{"compound": "niobium zirconium carbide NbZr₂C", "space_group": "Cmcm, No. 63", "method": "HSE", "cell volume per atom [Å³/atom]": 17}
{"compound": "lithium thallium gallium telluride Li₂TlGaTe₄", "space_group": "I4̄, No. 82", "method": "GGA-PBEsol", "cell volume per atom [Å³/atom]": 31}
{"compound": "ordered Mg₀.₂₅Hg₀.₇₅Te", "space_group": "P4̄m2, No. 115", "method": "r²SCAN", "cell volume per atom [Å³/atom]": 35}
{"compound": "LaAg2Si2", "space_group": "Fmmm", "measured": "LaAg2Si2 (I4/mmm): volume = 19.63 Å³/atom (diffraction)", "method": "HSE", "cell volume per atom [Å³/atom]": 20}
{"compound": "WC-type NbN", "space_group": "P6̄m2, No. 187", "measured": "volume = 10.44 Å³/atom (diffraction)", "method": "PET-OMAD-S (machine-learned potential)", "cell volume per atom [Å³/atom]": 11}
{"compound": "BaHBrCl", "space_group": "Pm, No. 6", "system": "at 1 GPa", "method": "GGA-PBEsol", "cell volume per atom [Å³/atom]": 25}
{"compound": "ordered Mg₀.₅Zn₀.₅Se₀.₅Te₀.₅", "space_group": "R3m, No. 160", "method": "r²SCAN", "cell volume per atom [Å³/atom]": 28}
{"compound": "ordered Hf₀.₇₅Ti₀.₂₅Sn₂", "space_group": "P422, No. 89", "method": "r2SCAN+D3(BJ)-ATM", "cell volume per atom [Å³/atom]": 25}
{"compound": "WMo₂Ta intermetallic", "space_group": "P4/mmm, No. 123", "method": "DFT-LDA", "cell volume per atom [Å³/atom]": 16}
{"compound": "Ge₅Si", "space_group": "P2₁, No. 4", "method": "PET-OMat-S (machine-learned potential)", "cell volume per atom [Å³/atom]": 21}
{"compound": "WMnMoAl", "space_group": "F-43m", "method": "MACE-MPA-0 (machine-learned potential)", "cell volume per atom [Å³/atom]": 14}
{"compound": "ZrPtSe2Te2", "space_group": "Cm", "method": "SCAN+rVV10", "cell volume per atom [Å³/atom]": 26}
{"compound": "Pt5GaP", "space_group": "P4/mmm", "system": "-4.5% uniaxial strain along [110]", "method": "GGA-PBEsol", "cell volume per atom [Å³/atom]": 15}
{"compound": "palladium copper gallium phosphide Pd₄CuGaP", "space_group": "P4/mmm, No. 123", "method": "r2SCAN+D3(BJ)", "cell volume per atom [Å³/atom]": 14}
{"compound": "Sr₂Ag₂S₂Se", "space_group": "C2/m, No. 12", "method": "r²SCAN", "cell volume per atom [Å³/atom]": 25}
{"compound": "ordered Rb₀.₂₅K₀.₅Na₀.₂₅Br", "space_group": "P2/m, No. 10", "method": "HSE12s", "cell volume per atom [Å³/atom]": 36}
{"compound": "Al₅Bi₂AsSb₂", "space_group": "R3m, No. 160", "method": "PET-OMAD-S (machine-learned potential)", "cell volume per atom [Å³/atom]": 29}
{"compound": "copper yttrium germanide CuYGe", "space_group": "P6₃mc, No. 186", "method": "PET-OMAD-S (machine-learned potential)", "cell volume per atom [Å³/atom]": 18}
{"compound": "ordered Ga₀.₄Al₀.₆As", "space_group": "R3m, No. 160", "system": "at 4 GPa", "method": "GGA-PBEsol", "cell volume per atom [Å³/atom]": 22}
{"compound": "Cs2PdH6", "space_group": "Fm-3m", "system": "at 3 GPa", "method": "GGA-PBEsol", "cell volume per atom [Å³/atom]": 17}
{"compound": "LiAg₅In₂Al₄Se₁₂", "space_group": "I4̄, No. 82", "method": "GGA-PBEsol", "cell volume per atom [Å³/atom]": 25}
{"compound": "LiPdGa₂ intermetallic", "space_group": "Fm3̄m, No. 225", "measured": "volume = 13.87 Å³/atom (diffraction)", "method": "r²SCAN", "cell volume per atom [Å³/atom]": 14}
{"compound": "TiNb₅ intermetallic", "space_group": "Cmmm, No. 65", "method": "r²SCAN", "cell volume per atom [Å³/atom]": 18}
{"compound": "Nb₂Au intermetallic", "space_group": "I4/mcm, No. 140", "method": "PET-OMat-S (machine-learned potential)", "cell volume per atom [Å³/atom]": 19}
{"compound": "Pt2AgAu", "space_group": "P2/m", "method": "HSE", "cell volume per atom [Å³/atom]": 16}
{"compound": "Ti₄Zn₃ intermetallic", "space_group": "P6/mmm, No. 191", "method": "SevenNet-0 (machine-learned potential)", "cell volume per atom [Å³/atom]": 15}
{"compound": "nickel gallium oxide NiGaO₃", "space_group": "P6₃/mmc, No. 194", "system": "-0.5% biaxial strain in the (11-20) plane", "method": "SevenNet-0 (machine-learned potential)", "cell volume per atom [Å³/atom]": 10}
{"compound": "ordered ZrS₀.₅SeTe₀.₅", "space_group": "P3m1, No. 156", "method": "rVV10", "cell volume per atom [Å³/atom]": 27}
{"compound": "ordered In₀.₂₅Ga₀.₂₅Al₀.₅N", "space_group": "P4̄2m, No. 111", "method": "r²SCAN", "cell volume per atom [Å³/atom]": 12}
{"compound": "CaAl₄ intermetallic", "space_group": "I4/mmm, No. 139", "method": "LAK", "cell volume per atom [Å³/atom]": 21}
{"compound": "titanium palladium nitride Ti₂PdN", "space_group": "P6₃/mmc, No. 194", "method": "PET-MAD-S 1.6 (machine-learned potential)", "cell volume per atom [Å³/atom]": 13}
{"compound": "ordered Ga₀.₈Al₀.₂Sb₀.₆As₀.₄", "space_group": "Imm2, No. 44", "method": "HSEsol", "cell volume per atom [Å³/atom]": 26}